ErBr<sub>3</sub> (erbium bromide) (space group R-3, no. 148) by vdW-DF3-opt2 -> atomic volume 32.8 Å^3/atom
rock-salt CsF (space group Fm-3m) by DFT (PBE) -> atomic volume 28.6 Å^3/atom [experimental value: volume = 27.11 Å³/atom (diffraction)]
AgFeTiS4 (space group Imma) by DFT (r2SCAN) -> atomic volume 19.4 Å^3/atom
KSe (dipotassium diselenide) (space group P-62m, no. 189) by r2SCAN+rVV10 -> atomic volume 33.8 Å^3/atom
VF<sub>3</sub> (vanadium(III) fluoride) (space group C2/c, no. 15) by DFT (r2SCAN) -> atomic volume 14.5 Å^3/atom [experimental value: VF3 (R-3c): volume = 12.95 Å³/atom (diffraction)]
CsO<sub>8</sub>W<sub>2</sub>Y (space group P-3m1, no. 164) by hybrid DFT (HSE06) -> atomic volume 22.2 Å^3/atom
Cs<sub>2</sub>CuSe<sub>4</sub>Ta (space group Fddd, no. 70) by r2SCAN+rVV10 -> atomic volume 33.0 Å^3/atom
wurtzite magnesium selenide (space group P6<sub>3</sub>mc, no. 186) by HSEsol -> atomic volume 25.9 Å^3/atom
F<sub>8</sub>ThV<sub>2</sub> (space group P422, no. 89) by r2SCAN+U -> atomic volume 19.7 Å^3/atom
NiY (space group Pm-3m, no. 221) by DFT (r2SCAN) -> atomic volume 19.1 Å^3/atom [experimental value: NiY (Pnma): volume = 20.34 Å³/atom (diffraction)]
Cl<sub>9</sub>Mo<sub>2</sub>Rb<sub>3</sub> (space group R3m, no. 160) by r2SCAN+rVV10 -> atomic volume 26.3 Å^3/atom [experimental value: Cl9Mo2Rb3 (P63/mmc): volume = 27.00 Å³/atom (diffraction)]
Rb<sub>3</sub>(OH)<sub>3</sub>·2H<sub>2</sub>O (space group Pm, no. 6) by r2SCAN+rVV10 -> atomic volume 12.1 Å^3/atom
BaFe<sub>3</sub>O<sub>6</sub> (space group C2/m, no. 12) by r2SCAN+U -> atomic volume 14.5 Å^3/atom
Cd<sub>2</sub>STe (space group Pna2<sub>1</sub>, no. 33) by HSEsol -> atomic volume 28.9 Å^3/atom
FGdO<sub>4</sub>Yb<sub>3</sub> (space group R3m, no. 160) by DFT (r2SCAN) -> atomic volume 14.0 Å^3/atom
La2O2Se (space group Amm2) by DFT (PBE) -> atomic volume 22.2 Å^3/atom [experimental value: La2O2Se (P-3m1): volume = 20.44 Å³/atom (diffraction)]